Simulation summary

formula & space group & case & functional & result & experiment \\
\hline
K$_2$S$_2$O$_4$ClF & #6 & -3% uniaxial strain along [100] & PBEsol & a-axis lattice constant 4.807 Å; b lattice parameter 5.598 Å; unit-cell parameter c 7.706 Å; density 2.176 g cm⁻³; average nearest-neighbor distance 1.887 Å; smallest first-neighbour distance of chlorine 2.510 Å & - \\
IrCu$_7$ & #123 & +0.75% uniaxial strain along [110] & PBEsol & a-axis lattice constant 3.646 Å; unit-cell parameter c 7.142 Å; density 11.14 g cm⁻³; average nearest-neighbor distance 2.532 Å; smallest first-neighbour distance of iridium 2.570 Å; maximum first-shell Ir–neighbour separation r$_{max}$ 2.586 Å & - \\
HfZr$_2$N$_3$ & #164 & - & r²SCAN & a-axis lattice constant 3.221 Å; unit-cell parameter c 7.931 Å; density 9.388 g cm⁻³; average nearest-neighbor distance 2.262 Å & - \\
Zn$_6$B$_2$C$_3$O$_3$ & #25 & at 6 GPa & PBE & a-axis lattice constant 3.000 Å; b lattice parameter 6.388 Å; unit-cell parameter c 8.147 Å; density 5.296 g cm⁻³; average nearest-neighbor distance 1.749 Å; smallest first-neighbour distance of carbon 1.409 Å & - \\
Mg$_2$SO & #123 & +0.5% biaxial strain in the (001) plane & PBEsol & a-axis lattice constant 3.418 Å; unit-cell parameter c 4.744 Å; density 2.896 g cm⁻³; average nearest-neighbor distance 2.372 Å; smallest first-neighbour distance of sulfur 2.372 Å; maximum first-shell S–neighbour separation r$_{max}$ 2.417 Å & - \\
TiNbO$_4$ & #65 & +3% uniaxial strain along [001] & PBE & a-axis lattice constant 6.632 Å; b lattice parameter 6.740 Å; unit-cell parameter c 3.077 Å; density 4.944 g cm⁻³; average nearest-neighbor distance 2.015 Å; smallest first-neighbour distance of oxygen 2.010 Å & - \\
TiGeSi & #22 & - & PBE & a-axis lattice constant 4.935 Å; b lattice parameter 8.471 Å; unit-cell parameter c 8.700 Å; density 5.428 g cm⁻³; average nearest-neighbor distance 2.596 Å; smallest first-neighbour distance of silicon 2.594 Å & - \\
ordered Hf$_{0.25}$Zr$_{0.75}$N & #123 & +1.2% biaxial strain in the (001) plane & PBE & a-axis lattice constant 3.280 Å; unit-cell parameter c 9.104 Å; density 8.618 g cm⁻³; average nearest-neighbor distance 2.265 Å; smallest first-neighbour distance of hafnium 2.244 Å; maximum first-shell Hf–neighbour separation r$_{max}$ 2.319 Å & - \\
Mg$_3$NiSi$_4$O$_{12}$ & #5 & - & PBE+U & a-axis lattice constant 10.16 Å; b lattice parameter 8.820 Å; unit-cell parameter c 5.362 Å; lattice angle β of the conventional cell 112.7 deg & - \\
CsCl-type LaHg & - & - & r²SCAN & a-axis lattice constant 3.901 Å; density 9.494 g cm⁻³; average nearest-neighbor distance 3.379 Å; smallest first-neighbour distance of lanthanum 3.379 Å; maximum first-shell La–neighbour separation r$_{max}$ 3.379 Å & a = 3.84 Å (A2, possibly ordered as B2) \\
FeNiBP & #6 & at 2 GPa & PBEsol & a-axis lattice constant 4.084 Å; b lattice parameter 3.213 Å; unit-cell parameter c 5.714 Å; density 6.930 g cm⁻³; average nearest-neighbor distance 2.045 Å; smallest first-neighbour distance of phosphorus 1.967 Å & - \\
HfRh$_3$ & #221 & - & r²SCAN & a-axis lattice constant 3.913 Å; density 13.51 g cm⁻³; average nearest-neighbor distance 2.767 Å; smallest first-neighbour distance of hafnium 2.767 Å; maximum first-shell Hf–neighbour separation r$_{max}$ 2.767 Å & a = 3.912 Å (experimental value quoted from earlier work) \\